DFT results

crystal	space group	case	functional	remark	result	expt.
CrSBr	-	sheet	DFT (PBE)	-	theoretical bandgap energy 0.5 eV	-
Rb2CaZnF6	P4/mmm	-	PET-MAD-S 1.6 (machine-learned potential)	without LO-TO splitting	highest-frequency Γ mode without LO–TO splitting 490 cm⁻¹	-
La2O2Te (lanthanum oxytelluride)	I4/mmm	-2% biaxial strain parallel to (001)	TPSS	-	theoretical E_g^dir 2.111 eV	-
hexagonal-diamond germanium	P63/mmc	+2.4% biaxial strain parallel to (10-10)	r2SCAN meta-GGA	-	V/N 24 Å³/atom	unstrained Ge (Fd-3m): volume 22.63 Å³/atom (298 K, diffraction)
Sr3CaPtO6	R-3c	-	DFT (PBE)	-	ρ_calc 6.089 g/cm3; mean NN distance 2.232 angstrom; lattice parameter along the a axis 9.831 angstrom; length of lattice vector c 11.61 angstrom; Ca-site bond length averaged over the 6 nearest neighbours 2.358 angstrom	-
YI3	-	sheet	DFT-LDA	-	EA 3.9 eV	-
NiCuZn2	Pmmm	+2.4% biaxial strain parallel to (010)	PET-OMat-S (machine-learned potential)	-	strain energy 2.859 meV atom⁻¹; average in-plane normal stress (+ tensile, − compressive) 1.304 GPa	-
Mo2S3Se	-	sheet, isotropic in-plane strain of -0.5%	DFT (PBEsol)	-	strain energy 0.899 meV atom⁻¹; average in-plane stress (tensile positive) -0.847 N/m	-
ScIn3N4	Pm-3m	-1.5% biaxial strain in the (001) plane	SCAN	-	V/N 12 Å³/atom	-
Pb5SSe2Te2	R3m	-1.2% biaxial strain in the (0001) plane	GFN1-xTB (tight binding)	-	V/N 27 Å³/atom	-
SiGe	P-6m2	uniaxial strain ε = +1% along [11-20]	DFT (PBEsol)	-	V/N 21 Å³/atom	-
TiNbNO3	P21	-	MACE-MPA-0 (machine-learned potential)	-	G_Hill 72.74 GPa; VRH-averaged elastic modulus E 190.5 GPa; polycrystalline Poisson's ratio ν (Hill average) 0.309; polycrystalline longitudinal sound velocity 7.075 km/s; transverse sound velocity v_t of the polycrystalline aggregate 3.718 km/s; Debye temperature from elastic wave velocities 562.4 K	-
PdPt2Ni	Pmmm	-	SevenNet-l3i5 (machine-learned potential)	without LO-TO splitting	highest-frequency Γ mode without LO–TO splitting 215 cm⁻¹	-
Cu2InAlO4	C2/m	-1% biaxial strain parallel to (001)	DFT (PBEsol)	-	V/N 12 Å³/atom	-
GdGaAl2O6	Cm	-	r²SCAN+rVV10	-	magnetic moment 0.7 μB/atom	-
InScAlN3	P3m1	-	r2SCAN meta-GGA	-	V/N 11 Å³/atom	-